First-principles data

Within DFT-PBEsol, GaN (remark: without LO-TO splitting) is found to have a highest zone-center phonon frequency of 680 cm⁻¹. When it is measured, the highest zone-centre phonon is 692 cm⁻¹ (300 K, inelastic x-ray scattering).